{"compound": "Sc3Hf11C13", "space_group": "R-3m", "method": "r2SCAN", "formation enthalpy [eV atom⁻¹]": -0.96}
{"compound": "K5In4Br9", "space_group": "I4/mmm", "method": "HSE06 with spin-orbit coupling", "computed bandgap energy [eV]": 2.05}
{"compound": "Mn2Ga2C", "space_group": "P63/mmc", "method": "r2SCAN", "remark": "the magnetic order is undecided", "magnetic moment [μ_B/atom]": 0.91}
{"compound": "KMnO4", "space_group": "Pnma", "system": "no spin", "method": "r2SCAN+rVV10", "computed bandgap energy [eV]": 2.18}
{"compound": "TaPd8Cu6", "space_group": "P-31m", "system": "(0001) slab, slab: large", "method": "RPBE", "RPBE-calculated oxygen adsorption energy ΔE_O* [eV]": 1.78, "energy of adsorption of OH (GGA-RPBE) [eV]": 1.10, "RPBE ΔΔE_ads (O − OH) [eV]": 0.69}
{"compound": "YTi7N8", "space_group": "Fm-3m", "method": "r2SCAN", "volumetric mass density [g/cm^3]": 5.53, "signed distance to the hull of all other phases (positive above) [meV per atom]": 93, "cohesive energy Ec [eV atom⁻¹]": 6.55, "DOS at EF [per eV per atom]": 0.41}
{"compound": "ZrIrSi", "space_group": "Pnma", "system": "(112) slab", "method": "r2SCAN", "workfunction [eV]": 4.23}
{"compound": "In3Ti8O4Te8", "space_group": "P4/mmm", "method": "r2SCAN", "bulk modulus [GPa]": 43}
{"compound": "Hf3CoCu3Si2", "space_group": "P-62m", "method": "r2SCAN+rVV10", "atomic volume [A^3/atom]": 14.7}
{"compound": "CaMg3Ni2H8", "space_group": "C2/c", "method": "HSE06", "computed direct band gap [eV]": 2.19}
{"compound": "KGaSe2", "space_group": "I-4m2", "system": "(110) slab", "method": "r2SCAN+rVV10", "surface formation energy [J m⁻²]": 0.40}
{"compound": "Ag2HfO3", "space_group": "P63/mcm", "method": "r2SCAN", "bulk modulus [GPa]": 109}
{"compound": "Ac2GaVO6", "space_group": "I4/m", "method": "HSE06", "formation enthalpy [eV atom⁻¹]": -3.00}
{"compound": "AgCd3Pd(PO4)3", "space_group": "C2/c", "system": "(110) surface, slab: large", "method": "the study of adsorption in HSE06 (starting from r2SCAN+rVV10's structures)", "adsorption energy E_ads of CO calculated with the HSE06 hybrid functional [eV]": -0.89}
{"compound": "Fe2AlSi", "space_group": "Fm-3m", "system": "(111) surface", "method": "r2SCAN", "surface formation energy [J m⁻²]": 1.85}
{"compound": "ZnMn(BO3)2", "space_group": "R-3", "method": "r2SCAN+rVV10", "atomic volume [A^3/atom]": 8.6}
{"compound": "Nb2Mo7RuB10", "space_group": "P1", "method": "r2SCAN", "computed bandgap energy [eV]": 0.00}
{"compound": "ReAsTeO7", "space_group": "Pc", "method": "HSE06", "computed direct band gap [eV]": 4.35, "computed Eg^SOC [eV]": 4.13}
{"compound": "Bi6Mo2O15", "space_group": "P1", "method": "r2SCAN+rVV10", "formation enthalpy [eV atom⁻¹]": -1.64}
{"compound": "Ti3V2W(PO4)6", "space_group": "R3", "method": "r2SCAN+U", "computed bandgap energy [eV]": 0.95}
{"compound": "OsSi2P4", "space_group": "P1", "system": "(01-1) slab", "method": "r2SCAN", "remark": "may be polar", "surface formation energy [J m⁻²]": 1.36}
{"compound": "Nb4W5", "space_group": "Im-3m", "method": "r2SCAN", "atomic volume [A^3/atom]": 16.7}
{"compound": "UAl4C4", "space_group": "I4/m", "method": "HSE06", "computed bandgap energy [eV]": 0.00}
{"compound": "Cu14MgO16", "space_group": "P-1", "system": "(011) slab", "method": "r2SCAN+U+rVV10", "surface formation energy [J m⁻²]": 1.26}
{"compound": "Ru3Nb4O14", "space_group": "P42/mnm", "method": "r2SCAN", "atomic volume [A^3/atom]": 11.3}
{"compound": "Cs2Y6Ge5Se7", "space_group": "P1", "method": "r2SCAN", "atomic volume [A^3/atom]": 29.7}
{"compound": "perovskite LaRhO3", "system": "(301) slab", "method": "PBEsol", "remark": "may be polar", "surface formation energy [J m⁻²]": 1.47}
{"compound": "Mn2AlTe4", "space_group": "Fd-3m", "method": "r2SCAN", "formation enthalpy [eV atom⁻¹]": -0.50}
{"compound": "tetragonal MnFeAs", "method": "r2SCAN", "atomic volume [A^3/atom]": 14.6, "measured": "volume = 14.00 Å³/atom (diffraction)"}
{"compound": "KSr3Ir2Ta2O12", "space_group": "P42/n", "method": "r2SCAN", "formation enthalpy [eV atom⁻¹]": -2.54}
{"compound": "Ga(OH)2Cl", "space_group": "C2/c", "method": "r2SCAN", "volumetric mass density [g/cm^3]": 2.39, "signed distance to the hull of all other phases (positive above) [meV per atom]": 8, "cohesive energy Ec [eV atom⁻¹]": 3.83}
{"compound": "PaO(BO3)", "space_group": "C2/m", "method": "r2SCAN+rVV10", "formation enthalpy [eV atom⁻¹]": -3.17}